1. Y2ScAlO6 [P-6m2], at 9 GPa: GGA-PBEsol calculated band gap 3.16 eV
2. Cd4SeSTe2 [P4/mmm]: r²SCAN calculated band gap 0.00 eV
3. kalsilite (AlKO4Si) [P63, hexagonal], ε_biax = -3% in the (11-20) plane, all other strains zero: HSE06@PBE calculated band gap 6.42 eV
4. Ge2SbV [R3m, rhombohedral], biaxial ε∥ = -1.6%, (0001) plane: GGA-PBEsol calculated band gap 0.00 eV
5. Sr2TiSnO6 [I4/m], at 8 GPa: GGA-PBE calculated band gap 3.14 eV
6. Sr2RuFeO6 [P4/mmm], +0.75% uniaxial strain along [110]: rSCAN calculated band gap 0.00 eV
7. Mo2S2SeTe [P3m1, trigonal], biaxial ε∥ = -2%, (0001) plane: mBJ calculated band gap 0.64 eV
8. AsI2KSr2 [P-6m2, hexagonal]: HSE06@PBE calculated band gap 1.69 eV
9. Mo4Se5Te3 [Cm, monoclinic]: PBE+D3(BJ) calculated band gap 0.64 eV
10. AlGaO3 [Pmn21, orthorhombic], biaxial ε∥ = -1%, (001) plane: HSE06@PBE calculated band gap 4.35 eV [lab value: AlGaO3 (alloy, R-3c): band gap = 6.45 eV (film, XPS energy-loss onset)]
11. BrCl3LiNa3 [R3m, rhombohedral]: HSE06@PBE calculated band gap 5.70 eV
12. Cd2AsCl [P3m1], at 1.5 GPa: LDA calculated band gap 0.00 eV
13. GeO8Si2Sn [Pm, monoclinic], uniaxial ε_[001] = +2.4%, ε⊥ = 0: PBE0@PBE calculated band gap 4.74 eV
14. orthorhombic GeNi2, +4.5% shear deformation between [010] and [001]: GGA-PBE calculated band gap 0.00 eV
15. GeSe4Sn3 [Pm, monoclinic], ε_biax = +1% in the (001) plane, all other strains zero: HSE06@PBE calculated band gap 1.07 eV
16. CuO [P42/mmc, tetragonal], biaxial ε∥ = +1.5%, (001) plane: revPBE calculated band gap 0.00 eV
17. orthorhombic GeNi, uniaxial strain ε = +0.8% along [100]: LDA calculated band gap 0.00 eV
18. tetragonal Cu2S, uniaxial strain ε = -0.5% along [110]: PBE0 calculated band gap 2.42 eV [lab value: unstrained Cu2S (phase not stated): band gap = 1.2 eV]
19. La4LuO12Sc3 [P-1, triclinic], uniaxial strain ε = -1% along [001]: HSE06 calculated band gap 5.83 eV
20. GaAlSb2 [P3m1], -3% biaxial strain in the (11-20) plane: PBE0 calculated band gap 1.08 eV
21. GaN2Sc [P3m1, trigonal]: GW (G0W0@LDA) calculated band gap 3.19 eV
22. Ti3MoN2 [Imm2], +1.5% uniaxial strain along [010]: r²SCAN calculated band gap 0.00 eV
23. Se3TeW2 [P3m1, trigonal], ε_biax = +1% in the (0001) plane, all other strains zero: GW (G0W0@PBE) calculated band gap 1.16 eV
24. Li2O3Ti [Immm, orthorhombic]: GW (G0W0@PBEsol) calculated band gap 4.04 eV
25. Ba2I2O [Ibam, orthorhombic], biaxial ε∥ = -2.25%, (001) plane: GGA-PBE calculated band gap 3.05 eV
26. MoS8Sn3 [R-3m, rhombohedral]: HSE06 (remark: doubtful: a missing or small moment may come from starting with too little spin, or none) calculated band gap 0.00 eV
27. MoN5Ti3Zr [R3m, rhombohedral], biaxial ε∥ = -2.4%, (0001) plane: RPBE calculated band gap 0.00 eV
28. hexagonal La2O3 [P-3m1, trigonal]: r²SCAN calculated band gap 4.24 eV [lab value: band gap = 5.4 eV]
29. O3SrZr [I4/mcm, tetragonal], at the lattice parameters of SrRuO3: GGA-PBE calculated band gap 4.00 eV
30. AgCl6Cs2In double perovskite, at p = 2 GPa: WC calculated band gap 0.78 eV
31. In2SSe [Pmn21, orthorhombic], biaxial ε∥ = -1.6%, (001) plane: GGA-PBE calculated band gap 1.09 eV
32. AlAs3Ga2 [P3m1, trigonal]: GW (G0W0@PBE) calculated band gap 1.52 eV